First-principles data

Task: estimate the r2SCAN+rVV10 result for KPt2S3 [P-3m1].
Answer: V/N 22.7 Å³ per atom
When KPt2S3 (R-3m) is measured, the volume is 22.63 Å³/atom (diffraction).

Q: What does DFT (r2SCAN) give for monoclinic NiBiO₃ [P2₁/c, #14]?
A: The V/N is 11.2 Å³ per atom.

Q: What does hybrid DFT (HSE06) give for CdTeO4 [P2/c]?
A: The calculated E_g is 2.46 eV.

Q: What does hybrid DFT (HSE06) give for monoclinic VUCsO₆ [P2₁/c, #14]?
A: The calculated min. direct gap is 3.91 eV.

Task: estimate the r2SCAN (on a learned potential's structures, which DFT didn't relax again where its forces were small, with any size correction from that potential's own relaxations) result for rhombohedral Pt₃Co₂ [R3̄m, #166] (ion: Co, by: vacancy, directions: 1) (remark: here with no correction for the supercell's size).
Answer: migration energy for vacancy-mediated Co diffusion along the most favorable pathway 0.64 eV

Task: estimate the DFT (r2SCAN) result for Sr3Ti2O6 [I4/mmm].
Answer: V/N 13.9 Å³ per atom

Q: What does DFT (r2SCAN) give for a (201̄)-oriented surface of monoclinic Hf₂Sb₃Te [Cm, #8]?
A: The r2SCAN E_ads(CO₂, molecular) is -0.61 eV.

Task: estimate the DFT (PBEsol) result for cubic Ga₈Pd₁₆Zr₇Sb [Fm3̄m, #225].
Answer: calculated density 9.64 g cm⁻³, energy above the convex hull of competing phases 103 meV/atom and density of states at the Fermi energy 0.66 per eV per atom

Task: estimate the DFT (PBEsol) result for rhombohedral Sn₂Zr₅C₃ [R3̄m, #166].
Answer: formation enthalpy -0.91 eV per atom

Q: What does hybrid DFT (HSE06) give for monoclinic Al₄CdO₇ [C2/c, #15]?
A: The calculated E_g is 4.92 eV.

Task: estimate the DFT (r2SCAN) result for monoclinic Zr₂₄Hf₁₂C₃₆O [P2/m, #10] (non-spin-polarized).
Answer: calculated density 8.49 g cm⁻³, E_coh 7.74 eV per atom and density of states at the Fermi energy 0.155 per eV per atom

Task: estimate the HSE06, as a correction to r2SCAN+rVV10 result for a (110)-oriented surface of tetragonal HgMgTe₂ [I4̄2d, #122].
Answer: HSE06 depth of the valence band maximum below the vacuum level 5.82 eV and HSE06 electron affinity 4.19 eV